- SrSb₂O₄ (C2/m): optB88-vdW theoretical direct gap Eg,dir 3.215 eV
- chalcopyrite copper indium telluride: PBE0-1/3 theoretical direct gap Eg,dir 2.065 eV; vs experimental value: band gap = 0.95 eV
- ScIn₂GaN₄ (scandium indium gallium nitride) (C2/m), (010) in-plane biaxial strain of +3%, no out-of-plane cell relaxation: HSE06 theoretical direct gap Eg,dir 1.784 eV
- BaGaAlS4 (P4/nbm): HSE06 theoretical direct gap Eg,dir 4.169 eV, directionally averaged hole effective mass (harmonic mean) 0.737 mₑ
- cubic gallium arsenide: LDA+SOC theoretical direct gap Eg,dir 0.187 eV; vs experimental value: band gap = 1.42 eV (sphalerite, 298 K)
- TiSiO₄ (titanium orthosilicate) (I4̄), (001) in-plane biaxial strain of +3%, no out-of-plane cell relaxation: HSE06 theoretical direct gap Eg,dir 5.687 eV
- LiBa₂AgP₂ (lithium barium silver phosphide) (P6̄m2): r2SCAN theoretical direct gap Eg,dir 1.053 eV
- HfZrS₂Se₂ (Cm), ε_[010] = +3%, uniaxial: N12 theoretical direct gap Eg,dir 0.772 eV
- BeZn2Te3 (Imm2): DSH theoretical direct gap Eg,dir 3.219 eV
- chalcostibite CuSbS2 (Pnma), +1.2% biaxial strain in the (100) plane: HSE06 theoretical direct gap Eg,dir 1.480 eV; vs experimental value: unstrained CuSbS2 (Pnma): smallest direct gap = 1.6 eV (300 K, optical absorption)
- Mg₃ZnSe₄ (magnesium zinc selenide) (P4̄3m): PBEsol theoretical direct gap Eg,dir 2.079 eV
- PbCd2SeTe2 (Cm), +1.5% uniaxial strain along [010], other dimensions held: LDA theoretical direct gap Eg,dir 1.367 eV